Simulation summary

[PBEsol] tetragonal Ba2HfO4 in I4/mmm, uniaxial strain ∥ [001]: -3%, transverse dimensions constant (remark: without LO-TO splitting): ω_max(Γ) = 599 1/cm
[PBE] rhombohedral Zr2Ti4NbN7 in R-3m, +0.5% isotropic strain within the (0001) plane: ε_⊥ (normal to the (0001) plane) = -0.408 %
[PBE] sc arsenic: unit-cell edge length a = 2.731 Å, crystallographic density D_x = 6.109 g/cm^3, average nearest-neighbor distance = 2.731 Å [experiment: As (phase not stated): density = 5.72 g/cm³ (293 K, one allotrope, not named)]
[PBE+D3(BJ)] trigonal ordered AlTe0.5Se0.25S0.25 in P3m1, +3% isotropic strain within the (0001) plane (remark: without LO-TO splitting): ω_max(Γ) = 440 1/cm
[PET-MAD-S 1.6 (machine-learned potential)] trigonal Sc2GaN3 in P-3m1: K_0 = 219 GPa
[SevenNet-0 (machine-learned potential)] rhombohedral MnVO3 in R-3, constrained to the MnNiO3 lattice: K_0 = 266 GPa
[PBE+D3(BJ)] AuInI4 in C2/m (remark: doubtful: the gap is so narrow that the bands may be crossed or inverted): calculated minimum direct band gap = 0.362 eV
[AM05] Fe3Co2Mn in P-3m1, -1% biaxial strain in the (10-10) plane: net spin moment = 2.08 μ_B/atom
[PBE] monoclinic ordered In0.4Al0.6As in C2, -2% isotropic strain within the (001) plane: effective mass of electrons = 0.07 m₀
[MACE-MPA-0+D3(BJ) (machine-learned potential)] rhombohedral ordered In0.4Ga0.4Al0.2Sb in R3m: C44 = 17.86 GPa, ν (Hill average) = 0.314, H_V (empirical estimate) = 3.211 GPa, longitudinal wave speed c_L in a polycrystal = 3.821 km/s, transverse elastic wave velocity in the polycrystal = 1.990 km/s, elastic Debye temperature θ_D = 210.9 K
[HSE06] orthorhombic titanium orthosilicate in Cmmm, (001)-plane biaxial strain: +1%, cell clamped out of plane: calculated E_g = 2.66 eV
[PBEsol] orthorhombic Ca3SiSe in Imma, -3% isotropic strain within the (001) plane: strain energy = 7.602 meV/atom, mean biaxial stress (tension positive) = -1.421 GPa
[PBEsol] cubic CaAsO3 in Fm-3m (remark: doubtful): hole conductivity effective mass (directional harmonic mean) = 0.544 m₀
[r2SCAN] LaIr2 in Fd-3m (remark: without LO-TO splitting): ω_max(Γ) = 192 1/cm
[WC] rhombohedral potassium metaniobate in R3m, -0.8% isotropic strain within the (0001) plane: calculated minimum direct band gap = 3.231 eV
[MACE-MPA-0+D3(BJ) (machine-learned potential)] monoclinic diarsenic tritelluride in C2/m: K_0 = 26 GPa [experiment: bulk modulus = 24 GPa (powder, high-pressure X-ray diffraction)]
[CHGNet 0.3.0 (machine-learned potential)] orthorhombic ordered Mg0.5Cd0.5GaAlO4 in Imm2, +2% [100] uniaxial strain: strain energy = 1.957 meV/atom, stress along the uniaxial loading direction (positive for tension) = 2.773 GPa
[PBEsol] orthorhombic VW in Cmmm, -2% isotropic strain within the (001) plane: volume per atom = 14.1 Å³/atom
[PBEsol] tetragonal Tc2Al in I4/mmm: lowest zone-center optical phonon frequency (negative if imaginary) = 269.2 1/cm
[PBE] RbNbF3 in Pm-3m, +2.4% uniaxial strain along [110]: volume per atom = 16.5 Å³/atom
[LDA] monoclinic Ti3SnO8 in C2/m, +2.4% isotropic strain within the (001) plane: d_max from Sn to its first coordination shell = 2.067 Å, ε_⊥ (normal to the (001) plane) = -3.092 %
[PBEsol] TiSnTaS6, two-dimensional structure: calculated E_g = 0.00 eV
[rev-vdW-DF2] trigonal ordered W0.75Mo0.25Se1.75Te0.25 in P3m1: formation energy per atom = -0.50 eV atom⁻¹
[r2SCAN+rVV10] monoclinic Ba2SiN2Cl2 in C2/m: K_0 = 37 GPa